Calculated properties

Q: What does PBEsol give for a Si_Al center in zinc-blende AlAs (substituted fraction x = 1/16)?
A: The theoretical largest eigenvalue gap in the neighborhood of the Fermi level is 1.369 eV and the theoretical E_LUMO − E_HOMO is 0.000 eV.
Measurements on undoped AlAs (F-43m) find a band gap of 2.16 eV.

Task: estimate the PBEsol+D3(BJ) result for ordered In0.5Ga0.5Se in P3m1.
Answer: theoretical largest eigenvalue gap in the neighborhood of the Fermi level 0.360 eV and theoretical E_LUMO − E_HOMO 0.360 eV

Task: estimate the vdW-DF-cx result for a neutral V_P center (site 2 of 3) in GaAlPAs in Pmm2 (24 atoms per supercell) (remark: doubtful: the cells may differ in a second way, such as a distortion that only some of them made, so their differences needn't come from the stated change).
Answer: theoretical largest eigenvalue gap in the neighborhood of the Fermi level 0.289 eV

Q: What does r2SCAN give for a F_O center (4-fold site) in SrHfO3 in Imma (16.7% F doping)?
A: The theoretical largest eigenvalue gap in the neighborhood of the Fermi level is 4.497 eV and the theoretical E_LUMO − E_HOMO is 0.000 eV.
Measurements on undoped SrHfO3 (cubic perovskite, Pm-3m) find a band gap of 6.1 eV.